| formula | space group | system | theory | mean atomic volume [Å³/atom] | experiment |
|---|---|---|---|---|---|
| KScSn₂O₆ | P4/mmm, tetragonal | - | PBEsol | 12.8 | - |
| MnGe₄Se₂Te₃ | I4mm, tetragonal | +1% [001] uniaxial strain | SevenNet-l3i5 (machine-learned potential) | 25.4 | - |
| Zr₃Si₅C₈ | P-4, tetragonal | - | r2SCAN | 12.4 | - |
| WZ AlAs | - | - | PET-OMAD-S (machine-learned potential) | 22.9 | AlAs (F-43m): volume = 22.67 Å³/atom (diffraction) |